Computed values

Crystal, Symmetry, Case, Theory, Remark, Result, experiment
Na2Cu2ZrSe4 (sodium copper zirconium selenide), C2/m, -, HSE06 hybrid DFT, -, minimum optical phonon frequency ω_min at the Γ point (imaginary modes negative) 43.72 cm⁻¹, -
Sr2AgO2Cl, R-3m, -, WC, doubtful: it includes the strain energy of another functional's geometry, heat of formation -2.23 eV/atom, -
Cs2Cd2SPo2, C2/m, -, mBEEF, -, harmonic average of the effective mass of holes over crystal directions 0.429 m0, -
Ga2AsBi, I-42d, -, r2SCAN meta-GGA, -, mean atomic volume 27.0 Å³ per atom, -
W-Ta-Ru compound WTa2Ru5, Fmm2, -, PET-OMAD-S (machine-learned potential), -, mean atomic volume 14.7 Å³ per atom, -
In-Pd compound InPd, Pm-3m, -, TPSS, -, mean atomic volume 17.5 Å³ per atom, -
GdScO3, Pnma, -, r2SCAN meta-GGA, without LO-TO splitting, highest optical phonon frequency at Γ 664 cm⁻¹, "highest zone-centre phonon 669 cm⁻¹ (single crystal, polarized Raman scattering at room temperature)"
Ru2Si, Fm-3m, -, GGA-PBEsol, -, DOS near EF (about ±0.2 eV) 1.104 states/eV per atom; mean magnitude of the group velocity on the Fermi surface 5.028 10⁵ m/s; free-carrier plasma energy averaged over all directions 7.766 eV; directionally averaged resistivity–mean free path product 4.849 10⁻¹⁶ Ω m², -
Pd-Al compound Pd3Al2, I4/mmm, -, GGA-PBEsol, -, minimum optical phonon frequency ω_min at the Γ point (imaginary modes negative) 99.62 cm⁻¹; ρph(300 K) in the ab plane 6.295 micro-ohm cm; c-axis ρe-ph at 300 K 9.376 micro-ohm cm; electron-phonon coupling constant λ 0.297; electronic mean free path at T = 300 K 15.48 nm, -
La-Ir-Ga compound LaIrGa5, P4/mmm, -, HSE03, -, mean atomic volume 19.6 Å³ per atom, -
ruthenium sesquisilicide, P-3m1, -, PBEsol+DMFT, -, max. long-lived d moment (PM state) 0.057 Bohr magnetons; largest unscreened (instantaneous) d-shell local moment 1.396 Bohr magnetons; m*/m_band 1.085, -
BaMnGe (barium manganese germanide), P4/nmm, ε_biax = -2% in the (100) plane, r2SCAN+rVV10, -, net magnetization 1.33 μB/atom, -
Ba-Sr-Au-Bi compound BaSrAuBi, F-43m, -, r2SCAN meta-GGA, without LO-TO splitting, highest optical phonon frequency at Γ 99 cm⁻¹, -
Hf2Zr2O, P4/mmm, -, GGA-PBEsol, -, minimum optical phonon frequency ω_min at the Γ point (imaginary modes negative) 108.6 cm⁻¹; ρph(300 K) in the ab plane 18.45 micro-ohm cm; c-axis ρe-ph at 300 K 18.16 micro-ohm cm; electron-phonon coupling constant λ 0.391; electronic mean free path at T = 300 K 6.210 nm, -
Ti4MoWAl6, C2/m, -0.8% uniaxial strain along [010], PET-OMat-S (machine-learned potential), -, mean atomic volume 15.8 Å³ per atom, -
CuC4N2H4Cl2, C2/m, pressurized to 6 GPa, rVV10, -, mean atomic volume 9.9 Å³ per atom, "CuC4N2H4Cl2 (C2/m) at ambient pressure: volume 11.66 Å³/atom (293 K, diffraction)"